Calculated properties

Measurements on V2O3 (R-3c) at ambient pressure find a = 4.942, c = 14.016 Å (diffraction). Measurements on V2O3 (corundum, R-3c) at ambient pressure find a density of 4.87 g/cm³ (given as specific gravity). DFT (PBEsol) predicts that corundum V2O3 (space group R-3c) (at 15 GPa) has a length of lattice vector a of 4.676 Å, a c-axis length of 14.11 Å, a ρ_calc of 5.590 g/cm3 and a mean nearest-neighbor separation of 1.912 Å.
mBJ gives Cd₄SSeTe₂ (space group P3m1) a hole effective mass (harmonic mean over directions) of 0.410 m₀.
DFT (PBEsol) gives cinnabar mercury(II) telluride (at 2 GPa) a lowest q = 0 optical phonon frequency ν_opt (minus sign if imaginary) of 28.10 cm⁻¹.
MACE-MPA-0 (machine-learned potential) gives FePt2Ni (space group P4/mmm) (+2% biaxial strain in the (110) plane) an E_strain of 12.18 meV/atom and a direction-averaged in-plane stress σ_ip (positive for tension) of 7.027 GPa.
DFT (PBEsol) gives β-disodium disulfide (space group P6₃/mmc) a CBM effective mass of 0.49 m₀.
DFT (PBEsol) predicts that half-Heusler IrMnSb (space group F-43m) (+2.4% uniaxial strain along [001]) has an atomic volume of 18.4 Å³/atom.
DFT (PBEsol) gives Y₂ZnO₄ (space group I4/mmm) (at 4 GPa) a length of lattice vector a of 3.864 Å, a c-axis length of 11.26 Å, a ρ_calc of 6.068 g/cm3, a mean nearest-neighbor separation of 2.104 Å and a mean distance d_avg of the 4 nearest atoms from the Zn site of 1.932 Å.
SCAN gives Pb₄Nb₂O₉ (space group P-3m1) (at 4 GPa) a hole effective mass (harmonic mean over directions) of 1.606 m₀.
GW (G0W0@PBE) gives Sb₃AsSe₃ (space group R3m) (+2.4% uniaxial strain along [1-100]) a calculated band gap of 1.42 eV.
DFT (r2SCAN) predicts that CrVO4-type PVO₄ (space group Cmcm) has a longest O–neighbour distance in the first coordination sphere of 1.560 Å.
DFT (LDA) predicts that CdI2-type hafnium(IV) selenide (+0.8% uniaxial strain along [11-20]) has an atomic volume of 23.4 Å³/atom.
PBE+U gives BaSr₂V₂O₈ (space group R-3m) a length of lattice vector a of 5.756 Å and a c-axis length of 20.61 Å.
DFT (PBE) predicts that Nb₄CN₃ (space group P3m1) (-2.25% biaxial strain in the (0001) plane, other dimensions held) has a D(E) averaged from about 0.2 eV below to about 0.2 eV above E_F of 0.353 states/eV per atom, an E_strain of 19.21 meV/atom and a direction-averaged in-plane stress σ_ip (positive for tension) of -10.51 GPa.
Experiment gives MgZn2O3 (alloy, P63mc) a band gap of 3.99 eV (film, optical transmission). HSE06@PBE predicts that MgZn2O3 (space group P-3m1) (+4.5% biaxial strain in the (0001) plane, other dimensions held) has a calculated band gap of 3.19 eV.
DFT (PBEsol) predicts that Ca₂NCl (calcium nitride chloride) (space group R-3m) (-3% uniaxial strain along [0001], other dimensions held) has a mean nearest-neighbor separation of 2.522 Å, a minimum first-shell distance around Cl of 2.867 Å and a longest Cl–neighbour distance in the first coordination sphere of 2.867 Å.
GFN1-xTB (tight binding) gives β-copper tetraiodomercurate (+1.2% biaxial strain in the (100) plane) a hole effective mass (harmonic mean over directions) of 1.425 m₀, an E_strain of 0.857 meV/atom and a direction-averaged in-plane stress σ_ip (positive for tension) of 0.336 GPa.
r²SCAN+D3(BJ) predicts that NaLiC2 (space group Imm2) has an atomic volume of 14.7 Å³/atom.
DFT (r2SCAN) predicts that TlFeSe₂O₈ (space group P321) has a net spin moment of 0.42 μB per atom.
DFT (PBEsol) gives SnHfO4 (space group Cmmm) (remark: without LO-TO splitting) a highest phonon wavenumber at q = 0 (without LO–TO splitting) of 769 cm⁻¹.
DFT (PBEsol) gives Cs₂CoS₂ (space group Ibam) a ΔH_f of -0.79 eV per atom.
Experimentally, unstrained WTe2 (orthorhombic, Pmn21) has a density of 9.44 g/cm³. rVV10 gives 2H-tungsten(IV) telluride (+0.75% uniaxial strain along [1-100]) a length of lattice vector a of 3.616 Å, a c-axis length of 14.23 Å, a ρ_calc of 9.086 g/cm3, a mean nearest-neighbor separation of 2.768 Å, a minimum first-shell distance around Te of 2.768 Å and a longest Te–neighbour distance in the first coordination sphere of 2.774 Å.
SevenNet-0+D3(BJ) (machine-learned potential) gives Ti₂N₂FBr (space group Pmm2) (remark: without LO-TO splitting) a highest phonon wavenumber at q = 0 (without LO–TO splitting) of 551 cm⁻¹.
DFT (LDA) predicts that Sn₃SiGe₂N₆ (space group C2/m) has a D(E) averaged from about 0.4 eV below to about 0.4 eV above E_F of 0.120 states/eV per atom.
SevenNet-l3i5+D3(BJ) (machine-learned potential) predicts that NaLi₇O₄ (space group Cm) (-0.5% biaxial strain in the (010) plane) has an E_strain of 0.203 meV/atom and a direction-averaged in-plane stress σ_ip (positive for tension) of -0.765 GPa.
MACE-MPA-0 (machine-learned potential) predicts that B₂TaNbO₈ (space group I-4m2) (+2% uniaxial strain along [110]) has an atomic volume of 9.2 Å³/atom.
DFT (PBEsol) predicts that Fe₂CoNi (space group P4/mmm) (+1% biaxial strain in the (001) plane) has a D(E) averaged from about 0.2 eV below to about 0.2 eV above E_F of 1.216 states/eV per atom, a DOS spin polarization near E_F of -73.78 % and a max. atomic spin moment m_s of 2.790 Bohr magnetons.
PET-OMat-S (machine-learned potential) gives TaMoCo₂ (space group Cmmm) (remark: without LO-TO splitting) a highest phonon wavenumber at q = 0 (without LO–TO splitting) of 242 cm⁻¹.
DFT (PBEsol) predicts that Cu₂PF (space group R-3m) has a ρ_calc of 6.037 g/cm3, a mean nearest-neighbor separation of 2.322 Å, a length of lattice vector a of 3.021 Å, a c-axis length of 18.49 Å and a mean distance d_avg of the 6 nearest atoms from the Cu site of 2.327 Å.
PBE+D3(BJ) gives In₃GaSe₄ (space group P3m1) (+2% uniaxial strain along [11-20]) an E_strain of 1.945 meV/atom and a uniaxial stress (tension positive) of 1.118 GPa.
revPBE gives K₂CuBiI₆ (space group Fm-3m) (remark: doubtful: it includes the strain energy of another functional's geometry) a ΔH_f of -0.86 eV per atom.
PBE+D3(BJ) gives WMoS₃Te (space group P3m1) (+1.5% biaxial strain in the (0001) plane) an ε_⊥ (normal to the (0001) plane) of -0.627 %.
DFT (PBEsol) predicts that monoclinic indium digermanate (-1.5% biaxial strain in the (001) plane) has a longest Ge–neighbour distance in the first coordination sphere of 1.769 Å and an ε_⊥ (normal to the (001) plane) of 1.658 %.